Calculated properties

InAl₃As₄ (P4̄3m), +0.75% uniaxial strain along [001] / GGA-PBE / atomic volume 25.0 Å^3/atom
Li₈SiO₆ (octalithium silicate) (P6₃cm) / rigid-ion Morse (force field) / atomic volume 9.3 Å^3/atom; vs expt.: volume 9.03 Å³/atom (diffraction)
Al₂CdS₄ (Fd3̄m), at 1.5 GPa / DFT-LDA / atomic volume 18.5 Å^3/atom; vs expt.: Al2CdS4 (I-4) at ambient pressure: volume 22.82 Å³/atom (diffraction)
Pb₃Sn₂TiO₉ (Pm) / GGA-PBEsol / atomic volume 13.4 Å^3/atom
Sr₂HfNbO₆ (I4/m) / r²SCAN / atomic volume 13.4 Å^3/atom
Ge2Bi2SeTe4 (Cm) / GGA-PBEsol / atomic volume 30.4 Å^3/atom
KIr4O8 (I4/m) / MACE-MPA-0 (machine-learned potential) / atomic volume 12.6 Å^3/atom; vs expt.: volume 12.23 Å³/atom (110 K, diffraction)
LuCuSn (P63mc), +0.8% biaxial strain in the (10-10) plane / vdW-DF-C09 / atomic volume 20.1 Å^3/atom
CaZn₂Cu₃ (Cmmm), -3% uniaxial strain along [100] / GGA-PBEsol / atomic volume 15.2 Å^3/atom
Ta₂Nb₃N₅ (R3̄m) / LAK / atomic volume 11.0 Å^3/atom
calcite-type aluminum orthoborate / CHGNet 0.3.0 (machine-learned potential) / atomic volume 8.1 Å^3/atom; vs expt.: volume 7.91 Å³/atom (diffraction)
YbSnWO₆ (P4mm) / SevenNet-0 (machine-learned potential) / atomic volume 13.9 Å^3/atom
SrLaCuO₄ (Cmcm) / GGA-PBEsol / atomic volume 12.9 Å^3/atom
Mg₂SnZnO₄ (I4mm), at 2 GPa / PET-OMat-S+D3(BJ) (machine-learned potential) / atomic volume 11.4 Å^3/atom
TaW7 (P2/m) / PET-MAD-S 1.6 (machine-learned potential) / atomic volume 16.2 Å^3/atom
TiCo₂PtSi₄ (Pm) / GGA-PBE / atomic volume 13.6 Å^3/atom